| crystal | space group | system | theory | remark | theoretical min. direct gap [eV] | lab value |
|---|---|---|---|---|---|---|
| Ca2BiCl | P3m1 | on the lattice of Ca2SbCl | GW (G0W0@PBEsol) | - | 1.418 | - |
| rutile-type silica | - | - | DFT-LDA | - | 5.346 | optical gap 8.75 eV (single crystal, 290 K, optical absorption threshold) |
| Ca2SnS4 | Ama2, no. 40 | - | HSE06@PBE | - | 3.486 | - |
| LuGa2AlO6 | Cm | +1.5% biaxial strain in the (001) plane | HSE06@PBE | - | 4.440 | - |
| Al6As5Sb | P3m1 | +0.5% biaxial strain in the (0001) plane | HSE06@PBE | - | 1.312 | - |
| zirconium dioxide | Pca2_1, no. 29 | - | r2SCAN+rVV10 | - | 4.503 | ZrO2 (monoclinic, P21/c): smallest direct gap 5.3 eV (electron energy loss spectroscopy) |
| lithium niobate | Pna2_1, no. 33 | under biaxial strain of +1.2% in the (001) plane | DFT (PBEsol) | - | 3.050 | unstrained LiNbO3 (R3c): smallest direct gap 3.9 eV (single crystal, 298 K, direct transition) |
| wurtzite CdS | P63mc | - | DFT (PBE) | - | 1.071 | band gap 2.42 eV (bulk) |
| spinel magnesium gallate | Fd-3m, no. 227 | - | GLLB-SC | - | 5.754 | - |
| AlB2N3 | Amm2, no. 38 | at a pressure of 3 GPa | HSE06@PBE | - | 4.747 | - |
| Sn3GeTe4 | R3m, no. 160 | under biaxial strain of +1.2% in the (10-10) plane | DFT (PBE) | doubtful: the gap is so narrow that the bands may be crossed or inverted | 0.040 | - |
| ZrSSe | - | two-dimensional crystal | DFT-LDA | - | 1.172 | - |
| BeZn3S4 | P3m1 | - | PBE0@PBE | - | 4.563 | - |
| InGa7Se4S4 | Cm | -2% uniaxial strain along [010] | HSE06@PBE | - | 2.019 | - |
| alpha-aluminum oxide | R-3c, no. 167 | at a pressure of 5 GPa | GW (G0W0@PBE) | - | 9.124 | Al2O3 (R-3c) at ambient pressure: band gap 9.0 eV |
| Cs2LiInCl6 | P4/mmm, no. 123 | [110] axis strained uniaxially by +3.6% | HSE06@PBE | - | 2.397 | - |
| cubic perovskite barium stannate | - | relaxed from orthorhombic Amm2 | DFT (PBEsol) | - | 1.215 | smallest direct gap 3.1 eV (cubic perovskite, single crystal, optical transmission) |
| Ga6P2AsSb3 | Pmm2, no. 25 | same cell size and shape as In6P2AsSb3 | PBE0 | doubtful: the k-mesh, or the interpolation on it, may be too coarse | 0.662 | - |
| NaAgClBr | R3m | +2% biaxial strain in the (0001) plane | PBE+D3 | - | 2.533 | - |
| lithium scandium tetrafluoride | R-3m, no. 166 | at a pressure of 2.5 GPa | LAK | - | 6.690 | - |
| Hf2ZrTiS8 | P-42m, no. 111 | at a pressure of 10 GPa | GW (G0W0@PBEsol) | - | 1.016 | - |
| LuAgOSe | I4_1md, no. 109 | - | DFT (PBEsol) | - | 2.006 | - |
| Al4P2AsSb | Cm | - | hybrid DFT (HSE06) | - | 1.472 | - |
| magnesium hafnate | P4mm, no. 99 | - | PBEsol0 | - | 4.672 | - |